Calculated properties

Hf3Ba4O10 (space group I4/mmm), substitutional Pb on the Ba site (Pb_Ba) (9-fold site), 1 in every 8 substituted
functional: DFT-r2SCAN
substitution energy E_sub: 4.0 eV

Y2Sc2GaN5 (space group R3m), neutral Y vacancy (site 2 of 2), 30-atom cell
functional: DFT-r2SCAN
avg. 1NN radial relaxation around the defect (+ outward, − inward): 0.161 angstrom
maximum atomic displacement in the host lattice: 0.172 angstrom

Nb3Ti3C2 (space group Pmm2)
functional: PET-MAD-S 1.6 (machine-learned potential)
formation energy per atom: -0.4 eV/atom

NbZr3N3 (space group Cmcm)
functional: PET-OMat-S (machine-learned potential)
formation energy per atom: -1.5 eV/atom

Sn2CuRhBa (space group F222)
functional: DFT-r2SCAN
calculated band-gap energy: 0.0 eV

CaRb2Br4 (space group C2/m)
functional: DFT (LDA)
B0: 22 GPa

CuGePS (space group R3m), (11-20) surface, t_film = 9.3 Å
functional: r2SCAN+rVV10+SOC
remark: doubtful: it includes the strain energy of another functional's geometry
specific surface energy: 0.9 J/m^2

Fe2ScYCGe2 (space group Cm), (010) surface, t_film = 9.6 Å
functional: DFT-r2SCAN
remark: doubtful
net spin moment: 0.3 μB/atom

CdHgTe2 (space group I-42d), Ga substituting for Cd, 1 in 8
functional: DFT-HSE06
calculated maximum gap around the Fermi energy: 0.448 eV
calculated energy gap between occupied and unoccupied states: 0.000 eV

Pd3W (space group I4/mmm)
functional: MACE-MPA-0 (machine-learned potential)
formation energy per atom: 0.0 eV/atom

ZnPtSr (space group Pnma)
functional: SevenNet-l3i5 (machine-learned potential)
remark: without LO-TO splitting
highest optical phonon frequency at Γ: 154 cm^-1

InZnNO (space group Pmc21)
functional: PET-OMat-S (machine-learned potential)
atomic volume: 14 Å3/atom

GaZn2LiO4 (space group I-42m), substitutional Cu on the Zn site (Cu_Zn), 1 in every 8 substituted
functional: r2SCAN+D4
remark: doubtful: the run may have ended in a false, metastable or unconverged electronic or spin state
maximum spin magnetic moment on a single atom: 0.630 μ_B

ZnPtSrBa (space group R3m), substitutional K on the Sr site (K_Sr), 1 in every 7 substituted
functional: DFT-HSE06
substitution energy E_sub: 0.8 eV

SnZnAu2Sr (space group I-4m2)
functional: r2SCAN+SOC
remark: doubtful: it includes the strain energy of another functional's geometry
formation energy per atom: -0.6 eV/atom

GaAu2MgBa (space group I-4m2), substitutional Ag on the Au site (Ag_Au), 1 in every 10 substituted
functional: DFT-PBEsol
density of electronic states g(E) within roughly 0.4 eV on either side of the Fermi level: 0.535 states/eV per atom

Pd2AsSe (space group P21/c), neutral Se interstitial, 32-atom cell, from the pure elements
functional: optB88-vdW
remark: doubtful: it includes the strain energy of another functional's geometry
energy of formation: 2.5 eV

Cr4Al (space group I4/m), (110) surface, 4.5 Å film
functional: PBEsol+SOC
remark: doubtful
workfunction: 4.0 eV

Pt2YB (space group P3212), substitutional Al on the Pt site (Al_Pt), 1 in every 18 substituted
functional: DFT-r2SCAN
lattice parameter a: 5.330 angstrom
c-axis lattice parameter: 7.978 angstrom
average distance from the impurity site to the 2 nearest atoms: 2.229 angstrom
change in average atomic volume: 0.462 %

V2O3F3 (space group P1), substitutional Mo on the vanadium site (Mo_V) (site 1 of 4), 1 in every 12 substituted
functional: DFT-r2SCAN
remark: doubtful: the result may have an error that comes from the set-up or the analysis
average distance from the impurity site to the 5 nearest atoms: 1.861 angstrom

VMnAl2 (space group F-43m), (110) surface, 8.3 Å film
functional: r2SCAN+rVV10
remark: doubtful
specific surface energy: 1.6 J/m^2

Cu2ZnSiSSe3 (space group Cm), (010) surface, 15.4 Å film
functional: TM
remark: doubtful: it includes the strain energy of another functional's geometry
specific surface energy: 0.6 J/m^2

Ni4Sc3Ge4 (space group Immm)
functional: DFT-HSE06
density of electronic states g(E) within roughly 0.4 eV on either side of the Fermi level: 0.341 states/eV per atom

GaCdNO (space group Pca21), (100) surface, t_film = 11.6 Å
functional: DFT-PBEsol
specific surface energy: 1.2 J/m^2

Sc2TeSe (space group P-6m2), neutral C interstitial, 48-atom cell
functional: DFT (LDA)
density of electronic states g(E) within roughly 0.4 eV on either side of the Fermi level: 0.704 states/eV per atom

Nb3Ti3Zr (space group P21/m)
functional: DFT-r2SCAN
density of electronic states g(E) within roughly 0.4 eV on either side of the Fermi level: 1.360 states/eV per atom

Mo9PtNiCu (space group P4mm), W substituting for Mo (next to 8 Mo and 4 Ni), 1 in 36
functional: SCAN+rVV10
density of electronic states g(E) within roughly 0.4 eV on either side of the Fermi level: 0.715 states/eV per atom

ZnAu2Ni (space group P4mm)
functional: PET-OMat-S (machine-learned potential)
remark: without LO-TO splitting
highest optical phonon frequency at Γ: 207 cm^-1

LaAl2Ge2 (space group P-3m1)
functional: DFT-PBEsol
lattice parameter a: 4.269 angstrom
c-axis lattice parameter: 6.953 angstrom
mass per unit volume: 5.116 g/cc
mean NN distance: 2.657 angstrom
mean separation ⟨d⟩ between lanthanum and its 6 closest neighbors: 3.094 angstrom
expt.: a = 4.297, c = 7.013 Å (diffraction)

RuSrSi2, thin film exposing the (010) face, about 8 Å thick, orientation given in the ordered crystal's axes, with iron in place of the outermost ruthenium
functional: DFT-PBEsol
workfunction: 3.3 eV

SnAgBaNaSe4 (space group I-4), (100) surface, t_film = 3.7 Å
functional: mBEEF
remark: doubtful: it includes the strain energy of another functional's geometry
specific surface energy: 0.2 J/m^2

ZrCoZn4 (space group Pmma), neutral Zn vacancy (next to 2 Co), 24-atom cell
functional: DFT-HSE06
density of electronic states g(E) within roughly 0.4 eV on either side of the Fermi level: 0.405 states/eV per atom